DFT results

TlInP2 (P4/mmm) was studied in LDA, where its theoretical bandgap energy equals 0.00 eV. As measured, SiC (R3m) has a = 3.079 Å (15R) and a density of 3.21 g/cm³ (15R). 15R-silicon carbide was studied in PBEsol, where its unit-cell parameter a equals 3.080 Å, its unit cell dimension c equals 37.79 Å, its density equals 3.216 g cm⁻³, its mean nearest-neighbour distance equals 1.886 Å, its d_min(C–first shell) equals 1.885 Å and its longest C bond length in the first coordination shell equals 1.895 Å. Within PBEsol, a sheet of GeS (+1% biaxial strain in its plane) (remark: doubtful: it relaxed to a cell whose proportions differ from the given one's by over 8%) is found to have an E(ε) − E(0) of 1.488 meV/atom and a mean in-plane stress (σxx + σyy)/2 (negative in compression) of 0.646 N/m. monoclinic InSc7N8 (P2/m) (uniaxially strained by -3.6% along [001]) was studied in PBE, where its longest N bond length in the first coordination shell equals 2.357 Å and its average transverse strain equals 0.750 %. Within PBEsol, orthorhombic GaAgSeTe (Fmmm) is found to have an electronic DOS in a window of about ±0.2 eV centered on the Fermi energy of 0.057 states/eV per atom. Within PW91, cubic NiMoWNb (F-43m) is found to have an electronic DOS in a window of about ±0.2 eV centered on the Fermi energy of 1.240 states/eV per atom and an average band velocity magnitude at EF of 2.588 10⁵ m/s. trigonal Ge5Si7 (P3m1) was studied in PBE, where its volume equals 21.7 Å³ per atom. Within PBE, trigonal AlGaSb2 (P3m1) is found to have a theoretical bandgap energy of 0.29 eV. Measurements on Ag (Fm-3m) find a volume of 16.87 Å³/atom (diffraction). Ag (Im-3m) was studied in PBEsol, where its volume equals 16.7 Å³ per atom. monoclinic AlLiK4F8 (C2/m) was studied in PBE+D4, where its electron effective mass equals 0.61 m0. Within r²SCAN, Sc2In (P63/mmc) (-3.6% biaxial strain in the (10-10) plane, other dimensions held) is found to have an electronic DOS in a window of about ±0.2 eV centered on the Fermi energy of 1.238 states/eV per atom, an E(ε) − E(0) of 33.89 meV/atom and an average in-plane stress (tensile positive) of -7.023 GPa. Ge3SnO8 (C2/m) was studied in PBEsol, where its density equals 6.374 g cm⁻³, its mean nearest-neighbour distance equals 1.907 Å, its unit-cell parameter a equals 8.975 Å, its length of lattice vector b equals 5.957 Å, its unit cell dimension c equals 4.528 Å and its β (conventional cell) equals 90.80 °.